When Ge3 Zr5 (P6_3/mcm) is calculated with vdW-DF-cx, the lattice constant a is 8.025 Å and the lattice constant c is 5.560 Å. In experiments on Ge3 Zr5 (P63/mcm), a = 8.01 Å (D8_8).

When C40 NbSi2 is calculated with r²SCANh, the lattice constant a is 4.779 Å and the lattice constant c is 6.571 Å. Measurements on it find a = 4.785, c = 6.576 Å (CrSi2 type (C40), X-ray diffraction).

When CuFeS2 (I-42d) is calculated with vdW-DF2, the volume is 19.7 Å³/atom. When it is measured, the volume is 18.22 Å³/atom (diffraction).

We ran DFT-HSE06 on wurtzite CdS and found that its volume is 25.5 Å³/atom. When it is measured, the volume is 25.12 Å³/atom (diffraction).

When Lu1 Mn1 O3 (P6_3cm) is calculated with LAK, the formation energy is -3.05 eV/atom.

We ran HSEsol on O5 S2 Sm2 Ti2 (I4/mmm) (remark: 4f levels left out) and found that its calculated least direct gap is 1.89 eV. Experiment gives it a band gap of 2.0 eV.

When B4 Re1 (P6_3/mmc) is calculated with PBE+D3, the volume is 7.9 Å³/atom.

When K1 O6 Te2 Y1 (Pnma) (on the r2SCAN structure) is calculated with LAK, the calculated band gap is 3.53 eV.